DFT results

Calculations on rhombohedral In3GaAsP3 in R3m, rhombohedral with PET-OMat-S (machine-learned potential) yield a direction-averaged lattice contribution to the thermal conductivity at room temperature of 17.36 W/(m·K), an in-plane (⊥ c) lattice thermal conductivity at room temperature of 19.51 W/(m·K), a lattice thermal conductivity parallel to c (300 K) of 13.05 W/(m·K) and a κl,avg (300 K, no isotope scattering) of 17.45 W/(m·K).
With hybrid DFT (HSE06), we obtain for tetragonal CsRbI2 in P4/mmm, tetragonal a calculated direct gap Eg,dir of 4.765 eV.
Calculations on inverse Heusler Fe2CoSi with PBEsol+SOC yield a magnetic moment per atom of 1.22 μB per atom. Experiment gives it a saturation moment per atom of 1.248 μB (inverse Heusler Xa (Hg2CuTi type)).
Calculations on tetragonal AuAsO4 in I-4, tetragonal with hybrid DFT (HSE06) yield a volume per atom of 13.9 Å^3/atom.
With MACE-MPA-0 (machine-learned potential), we obtain for MgPt3In2 in P-3m1 a heat of formation of -0.57 eV atom⁻¹.
Calculations on FeN2 in Pnnm with DFT (r2SCAN) (remark: doubtful: it relaxed to a cell whose proportions differ from the given one's by over 8%) yield a wavenumber of the lowest-lying optical phonon at the Brillouin zone centre (negative if imaginary) of 160.2 cm-1.
With WC, we obtain for Mg3ZnTe4 in I-42m (remark: doubtful: it includes the strain energy of another functional's geometry) a heat of formation of -0.72 eV atom⁻¹.
With SevenNet-l3i5 (machine-learned potential), we obtain for cubic calcium hexafluorotitanate in Fm-3m, cubic (+2% uniaxial strain along [110]) a total energy per atom referenced to zero strain of 0.798 meV per atom and a uniaxial normal stress (compression negative) of 0.722 GPa.